Computed values

tungsten tetraboride (WB₄) in P6₃/mmc, No. 194 by r²SCAN -> modulus of rigidity (G) 230 GPa, Young modulus 552 GPa, Poisson's ratio σ 0.20, density 9.13 g/cm^3, bulk modulus −V(∂P/∂V) 297 GPa, elastic anisotropy (universal index) 0.53 [experimental value: WB4 (hexagonal hP10, P63/mmc): bulk modulus 262.5 GPa (single crystal, 295 K, single-crystal X-ray diffraction under pressure to 54 GPa)]
Ca₆MnO₈ in Fm-3m, No. 225 by r2SCAN+U -> modulus of rigidity (G) 76.6 GPa, Young modulus 188 GPa, Poisson's ratio σ 0.23, density 3.41 g/cm^3, bulk modulus −V(∂P/∂V) 116 GPa, elastic anisotropy (universal index) 0.03